First-principles data

[Boltzmann equation in PET-OMat, on a structure that the potential relaxed and DFT didn't] Cr₃Mn₂O₁₂ (space group P2₁/c), temperature: 300 (remark: without scattering by spins): BTE-calculated LTC along the b axis at room temperature using a machine-learning force field (MLFF) = 1.07 W/mK, lattice thermal conductivity along the c axis at room temperature (BTE, MLIP) = 0.83 W/mK
[r2SCAN+rVV10] Mo₂SSe₃ (space group P3m1): net magnetic moment μ = 0.00 μ_B/atom
[r²SCAN] Al₅Fe₁₀Ga (space group I422): mass density = 6.27 g cm⁻³, formation energy with respect to competing phases = 133 meV/atom, cohesive energy per atom = 4.30 eV atom⁻¹, Fermi-level density of states = 0.45 per eV per atom
[r²SCAN] Pd₃Te₂ (space group Cmcm), (130) facet: E_vac − EF = 4.75 eV
[r²SCAN] R-Nb₂O₅: V/N = 14.0 A^3/atom [experimental value: volume = 14.64 Å³/atom (diffraction)]
[HSE06, on the structure from r2SCAN+U] Cr₂O₇Y₂ (space group I4₁/a): clamped-ion dielectric permittivity ε(∞) = 5.89
[r2SCAN+rVV10, for the best-conducting or the mean polarisation] Li₈Pb₃ (space group R-3m) (remark: above a zero of ε1 at 1.88 eV that is too damped to count): lowest plasmon energy ħω_p (highest-conductivity or averaged polarization) = 11.66 eV
[r²SCAN] GaHf₂ (space group I4/mcm): shear elastic modulus = 71 GPa, Young's modulus = 179 GPa